Ba3MnSn2O9 (P-3m1), Nb substituting for Sn, 1 in 4 by WC (remark: doubtful: it includes the strain energy of another functional's geometry) → substitution energy -5.23 eV
inverse Heusler CoMn2Si by r2SCAN-L (remark: doubtful) → net moment 0.75 μB per atom
tetragonal PdSc2Zr (P4/mmm), (110) surface plane, 11.6 Å thick layer by r²SCAN → density of states within about 0.2 eV of the Fermi level 1.095 states/eV per atom
monoclinic CdTe4Zn3 (Cm) by HISS+SOC → calculated smallest direct gap 1.932 eV
D019 InTi3 by vdW-DF2 → density of states within about 0.4 eV of the Fermi level 1.299 states/eV per atom
tetragonal O5Sc2V (I-4) by TASK → largest spin moment on one atom 1.321 μB
rhombohedral Hf2RhTi3 (R-3m) by HSE → density of states within about 0.4 eV of the Fermi level 0.985 states/eV per atom
CuPtSb (Cmce), (001) surface, 6.4 Å film by r²SCAN → surface energy 1.25 J/m²
Co2PtNi2 (I4/mmm), (110) surface, 3.6 Å film by r²SCAN → surface energy 2.28 J/m²
orthorhombic CuLa3 (Imm2), (100) surface plane, 7.2 Å thick layer by r²SCAN → density of states within about 0.2 eV of the Fermi level 1.096 states/eV per atom
GaAl4PAs4 (Cm) by GGA-PBEsol (remark: without LO-TO splitting) → top optical phonon 413 cm⁻¹
orthorhombic BaIn (Cmcm), (001) surface plane, 11.0 Å thick layer by GGA-PBEsol → surface energy 0.53 J/m²
cubic BiCs2F6 (Fm-3m), (111) surface plane, 5.4 Å thick layer by r²SCAN → work function 5.49 eV
triclinic Ge4SiSn (P1), neutral Ge-on-Si antisite (GeSi) (next to 2 Ge and 2 Sn), supercell of 24 atoms by DFT-LDA → density of states within about 0.4 eV of the Fermi level 0.066 states/eV per atom
monoclinic AgSbS2 (silver antimony sulfide) (P2/c), (100) surface plane, 9.8 Å thick layer by r²SCAN → electron affinity 4.17 eV
hexagonal Al3CoSn2Y3 (P-62m), (10-10) surface plane, 18.6 Å thick layer by GGA-PBEsol → surface energy 1.14 J/m²
rhombohedral Ag4CuS2 (R-3m), (0001) surface plane, 21.3 Å thick layer by PET-MAD-S 1.6 (machine-learned potential) → surface energy 0.16 J/m²
Ta5Te2, Nb substituting for Ta (NbTa) (next to 13 Ta and 1 Te) in a sheet, 1 in every 20 substituted by GGA-PBEsol → work function 3.79 eV
rhombohedral InSe3Y (R3c), (11-20) surface plane, 3.5 Å thick layer by vdW-DF-C09 → electron affinity 3.69 eV
Zr2N2O (C2/m), (010) surface, 8.5 Å film by DFT-LDA (remark: doubtful: it includes the strain energy of another functional's geometry) → surface energy 1.47 J/m²
tetragonal Al4NiPt3 (P4/mmm) by GGA-PBEsol → energy of formation -0.87 eV per atom
Zr2TiPt9 (P-3m1) by MACE-MPA-0 (machine-learned potential) → volume 16.2 Å³ per atom
Fe5Si (P4/mmm), Pb substituting for Si, 1 in 4 by GGA-PBEsol → lattice constant a 2.859 Å, lattice constant c 8.244 Å, mean distance from the doped site to its 8 nearest neighbours 2.553 Å, change in volume per atom 5.150 %
Fe2Rh3Cu (P-3m1) by PBEsol+DMFT → largest lasting moment of a d shell in the paramagnet 2.810 μB, largest instantaneous moment of a d shell 2.989 μB
tetragonal Al2GaN3 (P4/nmm), O substituting for N (ON) (next to 5 Al and 1 Ga), 1 in every 24 substituted by r2SCAN+D3(BJ) (remark: doubtful) → calculated widest gap near the Fermi level 2.395 eV [expt.: Al2GaN3 (alloy, P63mc): band gap 4.87 eV (film, optical transmittance and reflectance)]
monoclinic MgZn4 (C2/m), neutral Mg vacancy (VMg), 30-site supercell, μ_Zn at the Zn-rich limit by r²SCAN (remark: doubtful) → defect formation energy 0.67 eV
tetragonal GaNbZr (I4/mmm), (100) surface plane, 5.7 Å thick layer by HSE12s → work function 3.61 eV
Sb4Te4SeS3 (P1) by GGA-PBEsol → transverse speed of sound in a polycrystal 1.444 km/s, elastic Debye temperature 157.1 K
Cd3ZnSSe3 (Pm), neutral Se vacancy (site 1 of 3), 32-atom cell, from the pure elements by HSE → defect formation energy 2.57 eV
tetragonal CS3Y4 (I4/mmm), (100) surface plane, 5.4 Å thick layer by PET-OMat-S (machine-learned potential) → surface energy 0.57 J/m²
orthorhombic BaGe3Sr (Cmcm) by r²SCAN → volume 28.6 Å³ per atom
trigonal Eu2O2S (P-3m1) by DFT-LDA → net moment 2.40 μB per atom